Within PBEsol, Hg2SeTe (P3m1) (at 8 GPa) is found to have a cell length a of 4.278 Å, a cell length c of 7.067 Å, a theoretical density of 9.012 g cm⁻³, a mean distance to the closest neighbouring atom of 2.592 Å and a ⟨d⟩ from the Hg site to its 4 NNs of 2.633 Å. Within r2SCAN, cubic trinickel silicide (Pm$\bar{3}$m, #221) (remark: without LO-TO splitting) is found to have a highest Γ-point phonon frequency of 339 1/cm. Within r2SCAN, rhombohedral Gd2 P1 Se1 (R$\bar{3}$m, #166) (remark: doubtful: it includes the strain energy of another functional's geometry) is found to have an enthalpy of formation of -1.99 eV/atom. orthorhombic sodium germanate (Cmc2$_1$, #36) was studied in SevenNet-l3i5 (machine-learned potential), where its mean atomic volume equals 14.4 Å3/atom. In the lab, it shows a volume of 13.78 Å³/atom (diffraction). tetragonal Cd4 O4 Sb1 Y1 (P4/mmm, #123) (at 2.5 GPa) was studied in PET-OMAD-S (machine-learned potential), where its mean atomic volume equals 17.1 Å3/atom. Within PBE, WMo3Te8 (Imm2) (+1% uniaxial strain along [100], other dimensions held) (remark: doubtful: the k-points may have missed a band edge, or a crossing of bands) is found to have a calculated band gap E$_g$ of 0.74 eV. orthorhombic Mg1 O2 Sn1 (Imma, #74) was studied in r2SCAN+D3(BJ), where its largest Mg–ligand distance in the first coordination shell equals 1.989 Å. Within PBE, monoclinic Co2 Hf1 Pt1 Si4 (Pm, #6) is found to have a mean atomic volume of 13.9 Å3/atom.